SnSrO3 (Imma, orthorhombic), 2.5 GPa; PET-MAD-S 1.6 (machine-learned potential); relative enthalpy ΔH vs. the Pm-3m polymorph: -32.78 meV per atom
SrMn2O3 (Cmmm); CHGNet 0.3.0 (machine-learned potential); volume: 15.1 Å³/atom
Ge2BiSb3Te8 (R3m); rev-vdW-DF2; a-axis lattice constant: 4.301 Å; unit cell dimension c: 82.63 Å; ρ: 6.550 g cm⁻³; ⟨d_NN⟩: 3.007 Å
Cd2AsI (R-3m, rhombohedral), biaxially strained by +2% in the (10-10) plane; PBEsol; a-axis lattice constant: 4.107 Å; unit cell dimension c: 21.43 Å; ρ: 6.666 g cm⁻³; ⟨d_NN⟩: 2.850 Å; shortest center-to-vertex distance in the I coordination polyhedron: 3.161 Å; longest center-to-vertex distance in the I coordination polyhedron: 3.296 Å
GeSSe, sheet, -1.2% uniaxial strain in its plane, at right angles to a shortest lattice vector; r2SCAN; computed bandgap: 0.26 eV
BaSiN2 (R3m, rhombohedral); HSE06@PBE; computed min. direct gap: 2.280 eV [experimental value: BaSiN2 (Cmce): band gap 4.1 eV (powder, diffuse reflectance)]
Ge3Cl8 (P21/c), +0.8% uniaxial strain along [010]; LDA; computed bandgap: 1.43 eV
sylvite (KCl); PBE; computed bandgap: 5.04 eV [experimental value: band gap 8.7 eV (single crystal, direct)]
marcasite-type RuAs2 (Pnnm); AM05; volume: 16.5 Å³/atom [experimental value: volume 16.61 Å³/atom (diffraction)]
SnPbSe2 (R-3m, rhombohedral); PBE; elastic constant C44: 41.94 GPa; Poisson's ratio (Voigt–Reuss–Hill average): 0.248; longitudinal wave velocity of the polycrystalline aggregate: 3.498 km/s; aggregate shear-wave velocity V_S: 2.025 km/s; Θ_D (elastic): 217.9 K
PtMnSr2O6 (P4/mmm, tetragonal); PET-OMat-S (machine-learned potential); compression modulus: 126 GPa
NbTaTiC3 (I4mm, tetragonal); SevenNet-l3i5 (machine-learned potential) (remark: without LO-TO splitting); ω_max(Γ): 720 1/cm
rutile HfO2; HSE06@PBE; computed bandgap: 5.85 eV [experimental value: HfO2 (phase not stated): band gap 5.68 eV]
VTaSe2 (R-3m, rhombohedral); SevenNet-l3i5 (machine-learned potential) (remark: doubtful: it relaxed to a cell whose proportions differ from the given one's by over 8%; without LO-TO splitting); ω_max(Γ): 227 1/cm
Al6N5P (Cm), -3% biaxial strain in the (001) plane, other dimensions held; HSE06@PBE; computed min. direct gap: 1.545 eV
SnSi4C5 (R3m, rhombohedral); SevenNet-l3i5+D3(BJ) (machine-learned potential); compression modulus: 217 GPa